Simulation summary

At the r2SCAN level, Ga4Al3P6As (space group R3m) (-0.5% biaxial strain in the (10-10) plane) shows a cell length c of 66.22 Å, a volumetric mass density of 3.586 g/cm3, an average nearest-neighbour interatomic distance of 2.360 Å, a shortest bond length from As to its first coordination sphere of 2.401 Å, a maximum first-shell bond length around arsenic of 2.440 Å and a relative change in the (10-10) interplanar spacing of 0.297 %. At the r2SCAN level, tetragonal CeNi2P2 (space group I4/mmm, #139) ((100) plane strained biaxially by -1.6%) shows a cell length c of 9.177 Å, a volumetric mass density of 7.507 g/cm3, an average nearest-neighbour interatomic distance of 2.399 Å, a shortest bond length from P to its first coordination sphere of 2.249 Å, a maximum first-shell bond length around phosphorus of 2.308 Å and a relative change in the (100) interplanar spacing of 1.161 %. According to r2SCAN, rhombohedral ordered Sc0.6In0.2Al0.2N (space group R3m, #160) ((10-10) plane strained biaxially by -0.75%) has a cell length c of 38.08 Å, a volumetric mass density of 5.254 g/cm3, an average nearest-neighbour interatomic distance of 2.196 Å, a shortest bond length from In to its first coordination sphere of 2.278 Å, a maximum first-shell bond length around indium of 2.296 Å and a relative change in the (10-10) interplanar spacing of 0.454 %. At the HSE06+D3 level, monoclinic C28H16N2 (space group C2/c, #15) (remark: doubtful: two programs disagree under rVV10) shows a cell length c of 7.366 Å. As measured, C28H16N2 (C2/c) has a = 11.053, b = 23.965, c = 7.263 Å (190 K, on the paper's own axes). At the PBEsol level, Mn3Pt (space group P-4m2) (+3% biaxial strain in the (100) plane) shows a cell length c of 3.864 Å, a volumetric mass density of 11.48 g/cm3, an average nearest-neighbour interatomic distance of 2.572 Å, a shortest bond length from Mn to its first coordination sphere of 2.560 Å, a maximum first-shell bond length around manganese of 2.780 Å and a relative change in the (100) interplanar spacing of -2.487 %. At the r2SCAN level, InGa2 (space group I4/mmm) (+3% uniaxial strain along [100]) shows a cell length c of 12.39 Å, a volumetric mass density of 6.752 g/cm3, an average nearest-neighbour interatomic distance of 2.946 Å, a shortest bond length from In to its first coordination sphere of 3.120 Å and a maximum first-shell bond length around indium of 3.235 Å. According to PBEsol, CsYS2 (space group P63/mmc) (remark: doubtful) has a cell length c of 15.82 Å. At the HSE06 level, tetragonal ordered BeS0.5Se0.5 (space group I-42d, #122) ((100) plane strained biaxially by -3%) shows a cell length c of 9.687 Å, a volumetric mass density of 3.573 g/cm3, an average nearest-neighbour interatomic distance of 2.110 Å, a shortest bond length from S to its first coordination sphere of 2.083 Å, a maximum first-shell bond length around sulfur of 2.088 Å and a relative change in the (100) interplanar spacing of 2.251 %.